Calculated properties

DFT (PBEsol) run on fluorite CdF2, on the lattice of HgF2 finished: B0 = 70 GPa; vs expt.: unstrained CdF2 (fluorite, Fm-3m): bulk modulus 100.53 GPa (295 K, isothermal, ultrasonic pulse)
r2SCAN meta-GGA run on NiCuGa [P3m1, No. 156] finished: B0 = 147 GPa
DFT (PBEsol) run on CsAu [Pm-3m, No. 221], +1.6% biaxial strain in the (110) plane finished: B0 = 13 GPa
PET-OMAD-S (machine-learned potential) run on Na3Li3Sb2 [P-6m2, No. 187] finished: B0 = 22 GPa
DFT (PBEsol) run on Rb2PtC2 [P-3m1, No. 164] finished: B0 = 40 GPa
DFT (PBEsol) run on C40 VSi2 finished: B0 = 188 GPa; vs expt.: bulk modulus 167.2 GPa (single crystal, Hill average of measured single-crystal elastic constants)
DFT (PBEsol) run on InI [P6_3/mmc, No. 194] finished: B0 = 17 GPa
DFT (PBEsol) run on ScAlN2 [P4/mmm, No. 123] finished: B0 = 227 GPa
rev-vdW-DF2 run on AlBNAs [R3m] finished: B0 = 148 GPa
WC run on Cs2AgAsBr6 [Fm-3m] finished: B0 = 30 GPa
DFT (PBEsol) run on Pd finished: B0 = 205 GPa; vs expt.: bulk modulus 187 GPa (fcc, 298 K, annealed)
PET-OMAD-S (machine-learned potential) run on CuPt-ordered InGaAs2 finished: B0 = 57 GPa
DFT (PBEsol) run on BAsO4 [I-4, No. 82], on the lattice of BPO4 finished: B0 = 71 GPa; vs expt.: BAsO4 (I-4): bulk modulus 49 GPa (powder, high-pressure X-ray diffraction)
rev-vdW-DF2 run on graphite (C) [P6_3/mmc, No. 194], at 4 GPa finished: B0 = 194 GPa; vs expt.: C (graphite, P63/mmc) at ambient pressure: bulk modulus 35.8 GPa
DFT (PBEsol) run on InScN2 [P-4m2, No. 115] finished: B0 = 141 GPa
EAM (force field) run on AgAl6 [R-3, No. 148] finished: B0 = 89 GPa
PET-OMAD-S (machine-learned potential) run on HgZnS2 [R3m, No. 160] finished: B0 = 65 GPa
PET-OMAD-S (machine-learned potential) run on WMo [P4/nmm] finished: B0 = 278 GPa
r2SCAN meta-GGA run on NbRe2 [P-3m1, No. 164] finished: B0 = 309 GPa
DFT (PBEsol) run on Ir3Pt [Pm-3m, No. 221] finished: B0 = 362 GPa
DFT (PBEsol) run on Mo2NbCN2 [P3m1, No. 156] finished: B0 = 358 GPa
DFT (PBEsol) run on AgCuSn2 [P-3m1, No. 164] finished: B0 = 81 GPa
DFT (PBEsol) run on TaVN2 [P-6m2] finished: B0 = 351 GPa
DFT (PBEsol) run on rock-salt RbCl [Fm-3m] finished: B0 = 17 GPa; vs expt.: bulk modulus 15.6 GPa (ultrasonic)
PET-OMAD-S (machine-learned potential) run on B2SbP [P-4m2, No. 115] finished: B0 = 130 GPa
DFT (PBEsol) run on TiTaAl2 [Pmmm, No. 47] finished: B0 = 143 GPa
DFT (PBEsol) run on B2NAs [P-4m2], +1% biaxial strain in the (001) plane finished: B0 = 194 GPa
DFT (PBEsol) run on D022 NbAl3 [I4/mmm] finished: B0 = 133 GPa
r2SCAN meta-GGA run on InAuPdSn [P3m1] finished: B0 = 101 GPa
DFT (PBEsol) run on alpha-MgH2 [P4_2/mnm, No. 136] finished: B0 = 52 GPa; vs expt.: bulk modulus 45 GPa (TiO2 type)
PET-OMAD-S (machine-learned potential) run on Ga2AlP3 [P3m1, No. 156] finished: B0 = 80 GPa
SevenNet-l3i5 (machine-learned potential) run on TaNbC2 [P-6m2] finished: B0 = 296 GPa